Re$_2$P (rhenium phosphide) (space group No. 62)
functional: DFT-r2SCAN
calculated VBM–CBM gap: 0.00 eV

Ba$_2$V$_2$O$_7$ (barium pyrovanadate) (space group No. 2)
functional: DFT-HSE06
calculated VBM–CBM gap: 5.15 eV
lab value: band gap = 3.09 eV (powder, UV-visible absorption edge)

KNaLi$_4$O$_3$ (potassium sodium lithium oxide) (space group No. 107)
functional: DFT-r2SCAN
calculated VBM–CBM gap: 3.44 eV

ThCu2P2 (space group P-3m1)
functional: DFT-r2SCAN
calculated VBM–CBM gap: 0.23 eV